| Crystal | Space group | Case | Method | Remark | Result | experiment |
|---|---|---|---|---|---|---|
| TaTiNb4Si4 | No. 83 | - | HSE03 | - | volume per atom 15.5 A^3/atom | - |
| Nb2TiSnS8 | No. 2 | - | r2SCAN+D3(BJ) | - | lowest q = 0 optical phonon frequency ν_opt (minus sign if imaginary) 29.41 1/cm | - |
| MgYNi2Bi2 | P-3m1 | - | HSE06 | - | lowest q = 0 optical phonon frequency ν_opt (minus sign if imaginary) 60.15 1/cm | - |
| Na3Hg2In3Te8 | No. 81 | under 1.5 GPa | r2SCAN+SOC | - | computed band gap 0.80 eV | - |
| Sb2S3 | No. 14 | (010) plane strained biaxially by -0.8% | LDA | - | computed minimum direct band gap 1.428 eV | unstrained Sb2S3 (Pnma): smallest direct gap = 1.72 eV (single crystal, optical absorption) |
| Pd | No. 225 | (111) plane strained biaxially by +1.5% | PBEsol | - | density of states within about 0.2 eV of the Fermi energy 2.191 states/eV per atom; mean magnitude of the group velocity on the Fermi surface 2.970 10⁵ m/s; unscreened plasma energy averaged over polarisation directions 7.403 eV; in-plane Drude plasma frequency 7.203 eV; unscreened plasma frequency along c 7.788 eV; mean ρ0 × λ over crystal directions 4.052 10⁻¹⁶ Ω m² | unstrained Pd (Fm-3m): plasma energy = 5.46 eV (Drude fit by eye to infrared optical constants), plasma energy = 5.5 eV |
| C2F6O3 | No. 2 | under 1.5 GPa | rVV10 | - | volume per atom 11.0 A^3/atom | C2F6O3 (P-1) at ambient pressure: volume = 12.73 Å³/atom (diffraction) |
| BaSr2NiS2O2 | No. 1 | - | HSE06 | - | computed band gap 2.89 eV | - |
| Sc3CoAl4 | No. 229 | - | LDA | - | volume per atom 16.5 A^3/atom | - |
| Cs2H4AsP | No. 44 | - | PET-OMat-S+D3(BJ) (machine-learned potential) | - | Debye characteristic temperature from elastic data 182.3 K | - |
| Al4GaN5 | No. 166 | - | PET-MAD-S 1.6 (machine-learned potential) | without LO-TO splitting | ω_max(Γ) 822 1/cm | - |
| BeZnS2 | P-4m2 | -1.5% uniaxial strain along [001] | PBEsol | - | ΔE vs. the undeformed cell 1.086 meV per atom; σ (uniaxial, tension positive) -1.251 GPa | - |
| rock-salt PbSe | No. 225 | - | HSE06 | - | volume per atom 29.4 A^3/atom | volume = 28.67 Å³/atom (298 K, diffraction) |
| In2AlNAs2 | No. 119 | (001) plane strained biaxially by -0.5% | r²SCAN | without LO-TO splitting | ω_max(Γ) 436 1/cm | - |
| Rh7In | No. 225 | - | r2SCAN+rVV10 | - | formation energy -0.10 eV/atom | - |
| Na4Be4AsP3 | No. 107 | under 6 GPa | WC | - | computed minimum direct band gap 1.530 eV | - |